Calculated properties

formula; symmetry; functional; lowest zone-centre optical mode frequency calculated with r2SCAN (negative if imaginary) [cm-1]; max. phonon frequency at q = 0 (r2SCAN, without NAC) [cm-1]; lowest r2SCAN vibrational frequency among modes that double the unit cell (negative for an imaginary mode) [cm-1]; r²SCAN minimum phonon frequency (negative if imaginary, otherwise set to 0) [cm-1]; phonon cutoff frequency from r2SCAN [cm-1]; experiment
BaWO4 (barium tungsten oxide); P4/nbm; r2SCAN, harmonic; 54; 927; -19; -19; 930; BaWO4 (scheelite, I41/a): highest zone-centre phonon = 926 cm⁻¹ (single crystal, 300 K, Raman scattering)